With HSEsol, we obtain for Sc$_2$InAlO$_6$ [R3] a calculated largest gap near E$_F$ of 5.412 eV and a calculated highest occupied to lowest unoccupied eigenvalue gap of 5.412 eV. Calculations on a Ga substitutional on W in WS$_2$ [P6$_3$/mmc] (12.5% Ga doping) with DFT-PBEsol (remark: doubtful) yield a calculated largest gap near E$_F$ of 0.560 eV. In the lab, undoped WS2 (P63/mmc) shows a band gap of 1.4 eV (indirect, bulk). With hybrid DFT (HSE06), we obtain for a neutral H interstitial in ordered Hf$_{0.5}$Ti$_{0.5}$O$_2$ [Pc] (calculated in a cell of 24 atoms) a calculated largest gap near E$_F$ of 3.111 eV, a calculated highest occupied to lowest unoccupied eigenvalue gap of 1.477 eV, a total spin moment per cell of 1 μB and a largest local magnetic moment (spin contribution) of 0.619 μB. In experiments on Hf0.5Ti0.5O2 (orthorhombic, Pbcn), the optical gap is 3.42 eV (film, annealed, indirect allowed transition, XPS Hf:Ti 0.38:0.62, optical absorption). Calculations on a neutral Mg vacancy (site 2 of 4) in Mg4Se3Te [Cm] (32-atom cell) with DFT (LDA) yield a calculated largest gap near E$_F$ of 0.824 eV and a calculated highest occupied to lowest unoccupied eigenvalue gap of 0.558 eV. With WC, we obtain for 2H-Si$_{0.5}$Ge$_{0.5}$ a calculated largest gap near E$_F$ of 0.357 eV and a calculated highest occupied to lowest unoccupied eigenvalue gap of 0.357 eV. In experiments on Si0.5Ge0.5 (alloy, amorphous), the optical gap is 1.43 eV (film, hydrogenated a-Si,Ge:H, about 50 at.% Ge, magnetron sputtered, Tauc plot). Calculations on ordered InP$_{0.5}$Sb$_{0.5}$ [P3m1] with PBE+D3 yield a calculated largest gap near E$_F$ of 0.305 eV and a calculated highest occupied to lowest unoccupied eigenvalue gap of 0.000 eV. Calculations on a neutral Nb antisite on the Ta site in Li$_2$TaNbO$_6$ [R3] (calculated in a cell of 40 atoms) with HSE06@PBE yield a calculated largest gap near E$_F$ of 5.484 eV and a calculated highest occupied to lowest unoccupied eigenvalue gap of 5.484 eV. Calculations on a neutral P antisite on the Ga site in InGa$_2$P$_3$ [I$\bar{4}$m2] (calculated in a cell of 30 atoms) with HSE06@PBE yield a calculated largest gap near E$_F$ of 0.918 eV and a calculated highest occupied to lowest unoccupied eigenvalue gap of 0.676 eV. With DFT (r2SCAN), we obtain for a F substitutional on O (site 6 of 6) in La$_3$YO$_6$ [Pm] (8.33% F doping) (remark: doubtful: the moment doesn't fit the electron count, so bands are partly filled on this k-mesh) a calculated largest gap near E$_F$ of 3.693 eV and a calculated highest occupied to lowest unoccupied eigenvalue gap of 0.000 eV. With hybrid DFT (HSE06), we obtain for an atomically thin sheet of MgTiO$_3$ a calculated largest gap near E$_F$ of 5.090 eV and a calculated highest occupied to lowest unoccupied eigenvalue gap of 5.090 eV. Calculations on Ag substituting for Si in HfSiO4 [F-43m] (1 in 4) with RPBE yield a calculated largest gap near E$_F$ of 2.538 eV and a calculated highest occupied to lowest unoccupied eigenvalue gap of 0.000 eV. Measurements on undoped HfSiO4 (amorphous) find a band gap of 6.0 eV. With DFT-PBE, we obtain for substitutional Sb in 2H-Si (-1.5% biaxial strain in the (0001) plane, 1/36 doping) a calculated largest gap near E$_F$ of 0.421 eV and a calculated highest occupied to lowest unoccupied eigenvalue gap of 0.000 eV. In the lab, undoped Si (4-layer polytype, P63/mmc) shows a band gap of 1.2 eV (optical transmission).